Compound & Space group & measured & Theory & V/N [A^3/atom] \\
\hline
Be$_2$TiSe$_4$ & I$\bar{4}$2m & - & HSE06+D3 & 21.2 \\
Tb$_2$FeSi$_2$ & C2/m & volume = 19.24 Å³/atom (diffraction) & r2SCAN meta-GGA & 19.6 \\